Simulation summary

[r²SCAN] orthorhombic Mn3FeHg2Al2 in Fmmm (remark: doubtful): bulk modulus B0 = 98 GPa
[SCAN] PtPd4Zn5 in P4/mmm: DOS within ~0.2 eV of EF = 0.311 states/eV per atom
[PET-OMat-S (machine-learned potential)] tetragonal NaFe2Sb2 in I4/mmm, +1.6% uniaxial strain along [100], other dimensions held: E_strained − E_unstrained = 0.655 meV atom⁻¹, σ (uniaxial, tension positive) = 0.610 GPa
[r²SCAN] tetragonal HgCoC4N4Se4 in I-4, -0.8% biaxial strain in the (001) plane (remark: doubtful: it relaxed to a cell whose proportions differ from the given one's by over 8%): magnetic moment per atom = 0.21 μB/atom
[HSE] monoclinic SrAuSe2 in C2/m: theoretical band-gap energy = 0.00 eV
[r²SCAN] cubic MoCr4Al in F-43m, +1.5% uniaxial strain along [110]: DOS within ~0.2 eV of EF = 0.552 states/eV per atom, E_strained − E_unstrained = 2.518 meV atom⁻¹, σ (uniaxial, tension positive) = 4.131 GPa
[PET-MAD-S 1.6 (machine-learned potential)] hexagonal Nb4Cu3 in P6/mmm: isotropic shear modulus μ (Hill approximation) = 66.95 GPa, aggregate Young's modulus Y (VRH) = 177.6 GPa, elastic stiffness constant C11 = 261.4 GPa, elastic stiffness constant C12 = 131.0 GPa, elastic stiffness constant C13 = 107.7 GPa, elastic stiffness constant C33 = 315.7 GPa
[r²SCAN] tetragonal SrCu2Se4 in I41/a, +1.2% biaxial strain in the (001) plane: atomic volume = 24.8 Å^3/atom
[HSE] rhombohedral Zr2Mo2CrC5 in R3m, +2% uniaxial strain along [0001]: theoretical band-gap energy = 0.00 eV
[GGA-PBEsol] tetragonal HfCr2In in P4/mmm (remark: not the ground state; doubtful): DOS within ~0.2 eV of EF = 0.969 states/eV per atom, average band velocity magnitude at EF = 2.401 10⁵ m/s, spin polarization near the Fermi level = -32.92 %
[r²SCAN] tetragonal BaY2N2 in I4/mmm: formation energy per atom = -1.27 eV per atom
[r²SCAN] orthorhombic Pt2NiCu9 in Cmmm: length of lattice vector a = 5.156 Å, b = 15.47 Å, cell parameter along the c axis = 3.632 Å, ρ = 11.70 g/cc, average nearest-neighbor distance = 2.524 Å, shortest Cu–neighbor distance in the first coordination shell = 2.470 Å
[TASK] YLiO2 in P63/mmc: threshold energy for strong absorption (10 per micrometer) = 6.697 eV, 589 nm reflectivity = 6.339 %, n at 589 nm = 1.673, k (589 nm) = 0.000, n at 193 nm = 2.103, k (193 nm) = 0.093
[MACE-MPA-0 (machine-learned potential)] orthorhombic CoIn2 in Fddd, -0.75% uniaxial strain along [001]: atomic volume = 18.4 Å^3/atom; vs measured: unstrained CoIn2 (Fddd): volume 18.46 Å³/atom (diffraction)
[PET-OMat-S+D3(BJ) (machine-learned potential)] hexagonal SnSSe in P63mc, +1% biaxial strain in the (0001) plane: lowest zone-center optical phonon frequency (negative if imaginary) = 26.10 cm^-1
[HSE] rhombohedral CrF6 in R-3, -0.75% biaxial strain in the (11-20) plane: theoretical band-gap energy = 3.38 eV